{"formula": "Fe3Co3IrIn", "sg": "Pmmm", "xc": "PBEsol", "E_f [eV per atom]": 0.06}
{"formula": "FeSi-type ruthenium monosilicide", "case": "Si_{Ru}⁰, 32-atom cell, Si-rich", "xc": "PBEsol", "remark": "doubtful: it includes the strain energy of another functional's geometry", "E_f [eV]": 0.60}
{"formula": "tantalum(V) oxide (Ta2O5)", "sg": "Pmmn", "case": "(010)-oriented surface, 19.5 Å film", "xc": "PBE", "remark": "doubtful: it includes the strain energy of another functional's geometry", "γ_surf [J/m2]": 0.62}
{"formula": "ZrAsBr", "sg": "P3m1", "xc": "PBE+D3(BJ)", "G_VRH [GPa]": 21.43, "Hill Young's modulus EH [GPa]": 52.44, "C11 [GPa]": 92.54, "C12 [GPa]": 19.76, "C13 [GPa]": 9.36}
{"formula": "ordered Zr0.5Ti0.5S2", "sg": "P21/m", "case": "(010)-oriented surface, 7.3 Å film", "xc": "HSE06", "CBM depth below vacuum [eV]": 4.69}
{"formula": "rutile germanium oxide", "sg": "P42/mnm", "case": "V_{O}⁰, 24-atom cell", "xc": "LDA", "calculated largest energy gap near the Fermi level [eV]": 1.052, "calculated gap between the highest occupied and lowest unoccupied levels [eV]": 1.052, "expt.": "undoped GeO2 (rutile, P42/mnm): band gap 4.6 eV (single crystal, spectroscopic ellipsometry)"}
{"formula": "cubic strontium titanium oxide", "sg": "Pm-3m", "xc": "LDA", "calculated band-gap energy [eV]": 1.70, "expt.": "band gap 3.2 eV (298 K)"}
{"formula": "SrAg2Si2", "sg": "I4/mmm", "case": "neutral Ag-on-Si antisite, 25-atom cell", "xc": "RPBE+D3", "density of electronic states g(E) within roughly 0.4 eV on either side of the Fermi level [states/eV per atom]": 0.333}
{"formula": "dihafnium sulfide (Hf2S)", "sg": "P63/mmc", "case": "(10-10)-oriented surface, 5.8 Å film", "xc": "PBEsol", "γ_surf [J/m2]": 2.22}
{"formula": "ordered GaTe0.5Se0.5", "sg": "P3m1", "case": "2D sheet, 3 layers", "xc": "PBE+D3(BJ)", "remark": "doubtful", "ionization potential (IP) [eV]": 4.47}
{"formula": "PbGe", "sg": "F-43m", "case": "V_{Ge}⁰, 32-atom cell", "xc": "PBEsol", "density of electronic states g(E) within roughly 0.4 eV on either side of the Fermi level [states/eV per atom]": 0.354}
{"formula": "Ti2HfN3", "sg": "I4/mmm", "case": "vanadium dopant on a hafnium site, 1 in 5", "xc": "revPBE", "density of electronic states g(E) within roughly 0.4 eV on either side of the Fermi level [states/eV per atom]": 0.423}
{"formula": "BN", "case": "Sn substituting for B in a sheet, under +1.6% of biaxial strain in its plane, 1 in 16", "xc": "PBEsol+D3(BJ)", "remark": "doubtful", "CBM depth below vacuum [eV]": 4.75}
{"formula": "MgPbO2", "sg": "P4mm", "case": "sheet, 4 layers", "xc": "rev-vdW-DF2", "remark": "doubtful", "ionization potential (IP) [eV]": 4.36}
{"formula": "MgS2", "sg": "R-3m", "case": "(11-20) surface, 5.9 Å film", "xc": "HSE06", "ionization potential (IP) [eV]": 5.45}
{"formula": "FeB-type titanium monosilicide", "sg": "Pnma", "case": "(001)-oriented surface, 10.0 Å film", "xc": "MACE-MPA-0 (machine-learned potential)", "γ_surf [J/m2]": 2.36}
{"formula": "Mg2SnSiO6", "sg": "R3", "xc": "RPBE", "remark": "doubtful", "directionally averaged hole effective mass (harmonic mean) [mₑ]": 2.151}
{"formula": "Au6SbAsS6", "sg": "R3", "xc": "HSE06@PBE", "calculated band-gap energy [eV]": 1.72}
{"formula": "ZrTe2", "sg": "P-3m1", "case": "Ta substituting for Zr, under +1.5% of biaxial strain in the (0001) plane, 25% Ta", "xc": "PBE+D3(BJ)", "unit-cell edge length a [Å]": 3.934, "unit-cell parameter c [Å]": 6.427, "average nearest-neighbor distance at the 6-coordinate dopant site [Å]": 2.830, "change in average atomic volume [%]": -0.619}
{"formula": "4H-zinc(II) sulfide", "case": "(11-20)-oriented surface, 3.8 Å film", "xc": "PBE0", "calculated band-gap energy [eV]": 4.88, "expt.": "bulk ZnS (4H, P63mc): band gap 3.85 eV"}
{"formula": "PdCo3", "sg": "Imm2", "case": "(100)-oriented surface, 7.7 Å film", "xc": "PBE", "electron work function [eV]": 4.40}
{"formula": "Al4SbAs3", "sg": "P-42m", "case": "neutral As vacancy (site 1 of 2), under +1.5% of biaxial strain in the (001) plane, 64-atom cell, from the pure elements", "xc": "PBEsol", "E_f [eV]": 3.74}
{"formula": "Al2ScGaO6", "sg": "Imm2", "case": "F_{O} (next to 2 Al and 1 Sc), 1 in 24", "xc": "r2SCAN", "unit-cell edge length a [Å]": 5.178, "unit-cell parameter b [Å]": 7.432, "unit-cell parameter c [Å]": 4.890, "average nearest-neighbor distance at the 3-coordinate dopant site [Å]": 2.099, "change in average atomic volume [%]": 0.896}
{"formula": "Cd2Mg2SeTe3", "sg": "Amm2", "case": "P_{Se}, 1 in 4", "xc": "PET-OMat-S (machine-learned potential)", "substitution energy [eV]": 1.65}